First-principles data

MnFe2Ru2Ni7 [Pmmm] by DFT (LDA) → net magnetization 0.89 Bohr magnetons per atom
Al3As2Sb [Imm2, no. 44], strained +2.25% in shear between [100] and [001] by DFT-PBE → electron effective mass 0.34 m_0
AlScIn2N4 [R3m, no. 160], under biaxial strain of -1% in the (0001) plane by DFT-PBEsol → out-of-plane strain normal to (0001) 0.489 %
SrLi4 [P6_3/mmc, no. 194], +2.4% [0001] uniaxial strain by PET-OMat-S (machine-learned potential) → atomic volume 27.6 A^3/atom
FeV2Li3O6 [P-1, no. 2] by DFT (r2SCAN) → net magnetization 0.00 Bohr magnetons per atom
ScAgTe2 [P-4m2, no. 115], at p = 1 GPa by PET-OMat-S (machine-learned potential) → atomic volume 33.6 A^3/atom
CdCl2, two-dimensional crystal by PBEsol+D3(BJ) → EA 3.83 eV
HfVSe4 [P2/m], +1.5% biaxial strain in the (100) plane, other dimensions held by PBE+D3(BJ) → computed E_gap 0.00 eV
Cd3SeTe2 [C2/m, no. 12] by DFT-PBEsol (remark: doubtful) → DOS near EF (about ±0.4 eV) 0.296 states/eV per atom
hexagonal ZnSe by DFT-PBEsol → crystallographic density Dx 5.369 g/cm3, ⟨dNN⟩ 2.437 Å, unit-cell parameter a 3.974 Å, c lattice constant 6.529 Å, average distance from the Se site to its 4 nearest neighbors 2.439 Å; vs lab value: density = 5.26 g/cm³ (wurtzite, 300 K), a = 3.996, c = 6.54 Å (hexagonal)
Ni2CdO4 [Fd-3m, no. 227], under biaxial strain of +1.5% in the (110) plane, other dimensions fixed by DFT-PBEsol → net magnetization 0.28 Bohr magnetons per atom
orthorhombic MgGeN2 [Pna2_1, no. 33], under biaxial strain of +3% in the (100) plane, other dimensions fixed by DFT (LDA) → strain energy per atom 23.15 meV atom⁻¹, average in-plane normal stress (+ tensile, − compressive) 10.27 GPa
Ni2Cu3Al3 [P4mm] by DFT (r2SCAN) → enthalpy of formation -0.22 eV per atom
SnNiO2Cl2, two-dimensional crystal, +0.75% uniaxial strain along the shortest lattice vector by HSEsol → computed E_gap 1.73 eV
Al10CuTa [R-3, no. 148] by DFT-PBEsol → DOS near EF (about ±0.4 eV) 0.425 states/eV per atom
GeAl [Cmmm, no. 65] by DFT-PBEsol → atomic volume 17.4 A^3/atom
Ba2ScTaO6 [P4/mmm] by AM05 (remark: without LO-TO splitting) → highest Γ-point phonon frequency 752 cm⁻¹
AlGaIn2N4 [I-4, no. 82], strained +1.5% in shear between [100] and [001] by HSE06@PBE → computed E_gap 2.02 eV
BeCl2 [P-3m1, no. 164] by PBE+D3(BJ) → crystallographic density Dx 2.562 g/cm3, ⟨dNN⟩ 2.248 Å, unit-cell parameter a 3.231 Å, c lattice constant 5.731 Å, shortest Be nearest-neighbor distance 2.248 Å; vs lab value: BeCl2 (orthorhombic, Ibam): density = 1.9 g/cm³ (298 K)
FeB-type TiB, under biaxial strain of +1.6% in the (001) plane, other dimensions fixed by DFT-PBEsol → ⟨dNN⟩ 2.090 Å, shortest Ti–neighbor distance in the first coordination shell 2.352 Å, longest Ti–X distance (X = first-shell neighbor) 2.532 Å
CaSi2 [I4/mmm, no. 139] by DFT-PBEsol → atomic volume 19.4 A^3/atom; vs lab value: CaSi2 (P-3m1): volume = 22.25 Å³/atom (diffraction)
NiPtFe2 [Cmmm, no. 65] by LAK → DOS near EF (about ±0.2 eV) 0.587 states/eV per atom, mean Fermi speed 4.863 10⁵ m/s, spin polarisation near the Fermi level -58.64 %, maximum spin magnetic moment on a single atom 3.169 Bohr magnetons
cubic perovskite KMgF3 [Pm-3m], -0.5% biaxial strain in the (110) plane by DFT-PBE → strain energy per atom 0.486 meV atom⁻¹, average in-plane normal stress (+ tensile, − compressive) -0.724 GPa
ordered Cd0.75Hg0.25S [P3m1, no. 156] by Stillinger-Weber (force field) (remark: without LO-TO splitting) → highest Γ-point phonon frequency 379 cm⁻¹
BiAsO4 [Cmmm, no. 65] by DFT-PBEsol → lowest zone-center optical phonon frequency (negative if imaginary) 66.58 cm⁻¹
Pb7S4Se3 [R-3m], R-3m order with 29% unlike pairs by DFT-PBE → unit-cell parameter a 4.307 Å, c lattice constant 73.87 Å, crystallographic density Dx 7.620 g/cm3, ⟨dNN⟩ 3.034 Å
Pb2CaSrS6 [I-42m, no. 121] by DFT-PBEsol → enthalpy of formation -0.84 eV per atom
ordered Sn0.5Si0.5O2 [P-3m1, no. 164] by DFT-PBE → enthalpy of formation -1.82 eV per atom
PdCoFe2 [P4/mmm, no. 123] by DFT-PBEsol → atomic volume 12.1 A^3/atom
ordered AgCl0.6I0.4 [Immm, no. 71], under biaxial strain of +2% in the (001) plane by HSE06@PBE → computed lowest direct band-gap energy E_dir 1.822 eV
ordered InP0.6As0.4 [R3m, no. 160], +1.5% [0001] uniaxial strain by GFN1-xTB (tight binding) → strain energy per atom 1.389 meV atom⁻¹, σ (uniaxial, tension positive) 1.115 GPa
ReSnSe4 [P2/m, no. 10], at p = 0.5 GPa by rev-vdW-DF2 → net magnetization 0.00 Bohr magnetons per atom